DFT results

formula & space group & measured & functional & remark & net magnetization [Bohr magnetons per atom] \\
\hline
tantalum nitride (TaN) & P-62m, hexagonal & - & r2SCAN & - & 0.00 \\
gamma-sodium ferrite & - & NaFeO2 (R-3m): saturation moment per atom 1.25 μB (in a saturating field, pulsed-field magnetization to 25 T) & r2SCAN+U & - & 0.00 \\
Ba2HCl2F & P4/nmm & - & r2SCAN & - & 0.00 \\
cyclododecasulfur (sulfur) & - & - & r2SCAN+rVV10 & - & 0.00 \\
ReTa2W & Fm-3m, cubic & - & r2SCAN & - & 0.00 \\
C4NbTi4 & I4/m, tetragonal & - & r2SCAN & - & 0.00 \\
Cu2O5Y2 & Pna21, orthorhombic & - & r2SCAN+U & the magnetic order is undecided & 0.00 \\
Cu2O7Sr4 & P21/c, monoclinic & - & r2SCAN+U & - & 0.00 \\
antimony pentoxide (Sb2O5) & C2/c, monoclinic & - & r2SCAN+rVV10 & - & 0.00 \\
O5Sc2V & P1, triclinic & - & HSE06 & the magnetic order is undecided & 0.12 \\
fluorite-type radium fluoride & - & - & r2SCAN+rVV10 & - & 0.00 \\
In2O7Ti2 & C2/m, monoclinic & - & r2SCAN & - & 0.00 \\
YZr3N4 & R-3m & - & r2SCAN & - & 0.00 \\
Cd5TeS4 & I-4 & - & r2SCAN+rVV10 & - & 0.00 \\
Sc2O3 & R-3c & - & SCAN & - & 0.00 \\
In3NbTi4 & Cmmm, orthorhombic & - & r2SCAN & - & 0.00 \\
Sr(OH)2·H2O & Pmc21, orthorhombic & - & r2SCAN+rVV10 & - & 0.00 \\
CrV3O6 & P1 & - & r2SCAN+U & the magnetic order is undecided & 0.00 \\
Co3P4Y2 & P-4m2, tetragonal & - & r2SCAN & the magnetic order is undecided & 0.08 \\
O2PbY2 & I4/mmm, tetragonal & - & r2SCAN & - & 0.00 \\
CuEr2O14Se2Te2 & P-1, triclinic & - & r2SCAN+U & 4f moments left out & 0.00 \\
digenite (Cu9S5) & - & - & r2SCAN+rVV10 & - & 0.00 \\
(CH6N3)(C3H2O5N5)·H2O & P-1, triclinic & - & r2SCAN+rVV10 & - & 0.00 \\
ordered Mg0.2Cd0.8S & I-4, tetragonal & - & r2SCAN+U & - & 0.00 \\
scheelite-type calcium molybdate & I41/a, tetragonal & - & r2SCAN+U & - & 0.00 \\
Ag4As4Ba3 & Immm, orthorhombic & - & r2SCAN & - & 0.00 \\
Ba2MnO6Te & Fm-3m, cubic & - & r2SCAN+U & - & 0.00 \\
AuIn2Pd2 & Cmc21, orthorhombic & - & r2SCAN & - & 0.00 \\
Fe7NiPtTa3 & P3m1, trigonal & - & r2SCAN & - & 0.00 \\
Cs7Ni4F15 & P21/c & - & r2SCAN+U & - & 0.00 \\
PbMnO(BO3) & Pnma & - & r2SCAN+U & - & 0.57 \\
NaSbSe2 & R-3m, rhombohedral & - & r2SCAN & - & 0.00 \\